Calculated properties

| compound | space group | case | expt. | method | remark | result |
|---|---|---|---|---|---|---|
| silver aluminium oxide (AgAlO2) | P63/mmc, #194 | - | AgAlO2 (Pna21): band gap 2.83 eV | DD-RSH-CAM+SOC | - | calculated widest band gap in the vicinity of the Fermi level 3.666 eV; calculated HOMO-LUMO gap 3.666 eV |
| fergusonite yttrium orthoniobate | C2/c, #15 | Na substituting for Nb (Na_Nb), 1-in-4 replacement | undoped YNbO4 (C2/c): optical gap 4.4 eV (luminescence excitation spectrum) | DSH | - | calculated widest band gap in the vicinity of the Fermi level 4.467 eV; calculated HOMO-LUMO gap 4.467 eV; total magnetization of the cell 4 μ_B; maximum atom-resolved spin moment 0.757 μ_B |
| SrAgTeF | P4/nmm | P substituting for Te, 1 in 8 | - | PBEsol | - | calculated widest band gap in the vicinity of the Fermi level 1.249 eV; calculated HOMO-LUMO gap 0.000 eV |
| Au3TaSe4 | P-43m | Mg substituting for Au, 1 in 12 | - | GAM | - | calculated widest band gap in the vicinity of the Fermi level 0.349 eV; calculated HOMO-LUMO gap 0.000 eV |
| Rb2K4SbBi | P-6m2, #187 | - | - | SCAN | - | calculated widest band gap in the vicinity of the Fermi level 0.331 eV; calculated HOMO-LUMO gap 0.331 eV |
| Pb3Mn3P2TeO14 | P321, #150 | - | - | HSE06 | not the ground state | calculated widest band gap in the vicinity of the Fermi level 3.479 eV; calculated HOMO-LUMO gap 3.479 eV; maximum atom-resolved spin moment 4.289 μ_B |
| K5AuCl4 | C2/m, #12 | Ba substituting for K (Ba_K) (next to 6 Cl), 1-in-25 replacement | - | HISS | doubtful: the run may have ended in a false, metastable or unconverged electronic or spin state | calculated widest band gap in the vicinity of the Fermi level 3.314 eV; total magnetization of the cell 1 μ_B; maximum atom-resolved spin moment 0.070 μ_B |
| Sc2InN3 | C2/c | neutral In-on-Sc antisite (site 2 of 2), 36-atom cell | - | HSE06 | - | calculated widest band gap in the vicinity of the Fermi level 2.694 eV; calculated HOMO-LUMO gap 2.694 eV |